Calculated properties

crystal & space group & system & experiment & theory & calculated energy gap [eV] \\
\hline
GeSiN₂O & Cm & - & - & PBE0@PBE & 5.6 \\
YNbO₄ (yttrium niobate) & P2/c & (0 0 1) face, 5.3 Å thick & bulk YNbO4 (monoclinic fergusonite, C2/c): band gap = 4.56 eV (powder, 300 K, diffuse reflectance) & PBE & 4.1 \\
LiAgCl₂ & R3m & (11-20) face, 4.0 Å thick & - & HSE06 & 4.8 \\
ZnSe (zinc(II) selenide) & P4/nmm & - & ZnSe (F-43m): band gap = 2.82 eV & PBE+D3(BJ) & 1.6 \\
ordered MoS₁.₅Se₀.₅ & P2₁/m & atomically thin sheet, 1L nanosheet & MoS1.5Se0.5 (alloy, P63/mmc): optical gap = 1.79 eV (1 layer, photoluminescence) & optB88-vdW & 1.5 \\
zinc-blende ZnTe & - & (1 1 0) face, 6.4 Å thick & bulk ZnTe (F-43m): band gap = 2.26 eV (298 K) & GLLB-SC & 2.7 \\
Hg₃Mg₃SeS₅ & P31m & - & - & HSE06@PBE & 1.6 \\
alpha-GeSe & Pnma & sheet, 2 layers & GeSe (Pnma): band gap = 1.26 eV (nanostructure, 4 layers, diffuse reflectance) & LDA & 0.7 \\
In₂Bi & P6₃/mmc & (11-20) face, 10.8 Å thick & - & PBEsol & 0.0 \\
RbK2AgCr2O8 & P-3m1 & - & - & HSE06 & 3.6 \\
PtNiCuAl₂ & P3m1 & (11-20) face, 8.1 Å thick & - & PBE & 0.0 \\
2H-WSSe & P6₃mc & atomically thin sheet, 1L nanosheet & WSSe (P3m1): optical gap = 1.84 eV (film, 1 layer, photoluminescence band centre) & HSE06 & 2.3 \\
ordered ZrBr₂.₅Cl₁.₅ & P1 & - & - & TPSS & 2.9 \\
Bi₂InSbTe₃Se₃ & Cm & - & - & HSE06@PBE & 0.4 \\
AlAs (aluminum arsenide) & - & (110)-cut slab, thickness of about 14 Å, with substitution of the outermost As by N & - & HSE06 & 0.6 \\
4H-silicon carbide & P6₃mc & (10-10) face, hydrogen-terminated film, 5.4 Å thick & bulk SiC (4H, P63mc): band gap = 3.2 eV (300 K) & revPBE+D3(BJ) & 3.2 \\
RbSmS₂ & R-3m & (11-20) face, 6.2 Å thick & - & PBEsol & 0.0 \\
ScInAl₂O₆ & R3 & - & - & PBEsol & 3.5 \\
ordered InP₀.₅As₀.₅ & Pmn2₁ & (1 0 0) face, 6.4 Å thick & - & PBEsol & 0.6 \\
MgCdSSe & P3m1 & - & - & r2SCAN & 2.0 \\
wurtzite aluminum nitride & P6₃mc & (10-10) face, 8.1 Å thick & bulk AlN (P63mc): band gap = 6.0 eV (direct) & HSE06@PBE & 3.8 \\
AlTaCSi & R3m & (11-20) face, 6.1 Å thick & - & PBE & 0.0 \\
ZnSiN₂ (zinc silicon nitride) & P3m1 & (11-20) face, 6.2 Å thick & - & RPBE & 1.4 \\
SnS (tin(II) sulfide) & Pnma & (0 1 0) face, 8.0 Å thick & bulk SnS (orthorhombic (GeS-type, Pnma)): band gap = 1.09 eV (single crystal, 300 K, optical absorption) & HSE03 & 1.5 \\